Formula; Space group; Case; Functional; Remark; Result; experiment
AcRh3Sn2; P6/mmm, hexagonal; -; r2SCAN meta-GGA; -; bulk modulus 133 GPa; -
RbMgBO3; P213, cubic; -; HSE06 hybrid DFT; -; calculated band gap 6.19 eV; -
MgTe2O5; Pbcn, orthorhombic; -; r2SCAN meta-GGA; -; "density-of-states mass of the electrons 1.31 mₑ; density-of-states mass of the holes 0.82 mₑ; electrons' least distance to the next band, among the states near their edge 0.35 eV; electron mass in the lightest direction 0.68 mₑ; electron mass in the heaviest direction 2.74 mₑ; distance from the electrons' edge to the other spin's 0.00 eV"; -
ScPd3Au2(131) surface; Cmmm, orthorhombic; -; r2SCAN meta-GGA; -; work function 4.61 eV; -
InAlO2; Pna21, orthorhombic; -; HSE06 hybrid DFT; -; "calculated least direct gap 2.15 eV; calculated band gap with spin-orbit coupling 1.53 eV"; -
MgZr4N5; C2/m, monoclinic; -; r2SCAN meta-GGA; -; net moment 0.00 μB per atom; -
Cu2GaAlS4; I-4; (102) surface; r2SCAN meta-GGA; -; surface energy 0.67 J/m²; -
hexagonal close-packed Tm(20-23) surface; -; -; r2SCAN meta-GGA; -; work function 2.99 eV; Tm (P63/mmc): work function 3.1 eV (polycrystal)
Y6Bi17RhO36; P1, triclinic; -; r2SCAN meta-GGA; the magnetic order is undecided; "largest atomic moment 0.97 μB; magnetisation 0.02 T; lead of parallel spins over the best other order 0.0 meV per magnetic atom"; -
cubic BAs; -; start: r²SCAN; G0W0 from r2SCAN; -; "least direct gap by G0W0 from r2SCAN 4.30 eV; excess of the least direct gap over the band gap by G0W0 from r2SCAN 2.23 eV"; smallest direct gap 4.12 eV (zinc blende, 300 K, spectroscopic ellipsometry)
Pd6PtIn(112) surface; C2/m, monoclinic; -; r2SCAN meta-GGA; -; work function 5.08 eV; -
LaPt5; P6/mmm; -; r2SCAN meta-GGA; -; "shear modulus 77 GPa; Young's modulus 205 GPa"; -
NaYIrO4; Amm2, orthorhombic; -; r2SCAN meta-GGA; -; "shear modulus 65 GPa; Young's modulus 167 GPa"; -
K2HgSnSe4; I-42m, tetragonal; -; HSE06+D3; -; energy of formation -0.89 eV per atom; -
Ti4SiN3(10-10) surface; P63/mmc, hexagonal; -; RPBE; -; adsorption energy of H by RPBE -0.08 eV; -
MgIn2S4; Imma; -; r2SCAN meta-GGA; -; electronic permittivity by r2SCAN 6.21; -
CuZn7In16O32; P-43m, cubic; -; r2SCANh; the magnetic order is undecided; net moment 0.02 μB per atom; -
Sr3N2; Ia-3; -; r2SCAN meta-GGA; -; "density 4.20 g/cm³; energy above competing phases 20 meV/atom; cohesive energy 3.65 eV/atom"; -
scheelite-type AgTcO4; -; -; HSE06 hybrid DFT; -; calculated band gap 2.75 eV; -
SnSb2Te3; P-3m1, trigonal; -; r2SCAN+rVV10; -; energy of formation -0.15 eV per atom; -
CrOF; Pmmn, orthorhombic; -; r2SCAN+rVV10; -; "exfoliation energy 26.2 meV/Å²; exfoliation energy without the dispersion term 8.4 meV/Å²"; -
Nb2W5; R-3m, rhombohedral; face: (0 1 14); r2SCAN meta-GGA; 58% if the elements aren't told apart; share of the equilibrium shape on its main form of face 30.2 %; -
Ag2HgSnSeS3(11-1) surface; Cm, monoclinic; -; r2SCAN+rVV10; -; surface energy 0.44 J/m²; -
Cu2ZnSiTeSe3(001) surface; Cm, monoclinic; -; r2SCAN+rVV10; -; surface energy 0.52 J/m²; -
PbTb2Te4; P2/m, monoclinic; -; r2SCAN+rVV10; 4f levels left out; calculated band gap 1.31 eV; PbTb2Te4 (phase not stated): band gap 0.49 eV
Ni2TiIn; Fm-3m; (311) surface, no spin; DFT (PBEsol); -; work function 4.14 eV; -
CuMg2AlSe4; I-4, tetragonal; -; r2SCAN meta-GGA; -; bulk modulus 59 GPa; -
Ag16Al7B8AsO32; I-4; -; HSE06 hybrid DFT; -; energy of formation -1.64 eV per atom; -
La2ZnTiO6; P21/c; -; HSE06 hybrid DFT; -; calculated band gap 4.70 eV; band gap 3.9 eV (powder, diffuse reflectance)
TlCuThSe3; Cmcm; -; r2SCAN meta-GGA; -; net moment 0.00 μB per atom; -
KOCN; Ima2, orthorhombic; -; r2SCAN meta-GGA; -; energy of formation -1.08 eV per atom; -
W2B(103) surface; I4/mcm, tetragonal; -; r2SCAN meta-GGA; -; surface energy 3.45 J/m²; -